DFT (r2SCAN) gives rhombohedral HfNb$_3$C$_4$ (R$\bar{3}$m) an elastic shear modulus of 211 GPa and an E-modulus of 512 GPa.

r2SCAN+rVV10 gives rhombohedral Y$_4$As$_3$ (R$\bar{3}$m) an elastic shear modulus of 38 GPa and an E-modulus of 96 GPa.

r2SCAN+rVV10 gives orthorhombic Ta$_3$Nb$_2$Re (Cmmm) an elastic shear modulus of 66 GPa and an E-modulus of 180 GPa.

DFT (LDA) predicts that hexagonal Ta$_2$AlC (P6$_3$/mmc) has an elastic shear modulus of 135 GPa and an E-modulus of 334 GPa. In experiments on it, the shear modulus is 121 GPa (211 MAX phase) and the Young's modulus is 292 GPa (polycrystal, experiment).

r2SCAN+rVV10 predicts that monoclinic MnOCl (P2$_1$/m) has an elastic shear modulus of 25 GPa and an E-modulus of 61 GPa.

r2SCAN+rVV10 gives orthorhombic RbCN$_3$H$_4$ (Pnma) an elastic shear modulus of 14 GPa and an E-modulus of 35 GPa.

DFT (r2SCAN) predicts that Mg3(BO3)2 (Pnnm) has an elastic shear modulus of 86 GPa and an E-modulus of 213 GPa.

DFT (r2SCAN) gives hexagonal YAgSn (P6$_3$mc) an elastic shear modulus of 46 GPa and an E-modulus of 115 GPa.

DFT (PBEsol) predicts that orthorhombic Co$_2$Ge (Pnma) has an elastic shear modulus of 90 GPa and an E-modulus of 236 GPa.

DFT (r2SCAN) predicts that orthorhombic Mg$_5$Ga$_2$ (Ibam) has an elastic shear modulus of 28 GPa and an E-modulus of 71 GPa.

DFT (r2SCAN) predicts that orthorhombic NbPd$_2$Pt (Pmmn) has an elastic shear modulus of 77 GPa and an E-modulus of 207 GPa.

DFT (r2SCAN) gives hexagonal Hf$_3$SiN$_2$ (P6$_3$/mmc) an elastic shear modulus of 122 GPa and an E-modulus of 308 GPa.

DFT (r2SCAN) predicts that metacinnabar (HgS) has an elastic shear modulus of 15 GPa and an E-modulus of 40 GPa.

r2SCAN+rVV10 predicts that orthorhombic DyCoSn (Pnma) has an elastic shear modulus of 51 GPa and an E-modulus of 126 GPa.

DFT (r2SCAN) predicts that rhombohedral Ra$_3$Bi$_2$O$_8$ (R$\bar{3}$m) has an elastic shear modulus of 24 GPa and an E-modulus of 63 GPa.

r2SCAN+rVV10 predicts that rhombohedral CaTiO$_3$ (R$\bar{3}$) has an elastic shear modulus of 67 GPa and an E-modulus of 175 GPa. Experiment gives CaTiO3 (perovskite, Pnma) a shear modulus of 104 GPa.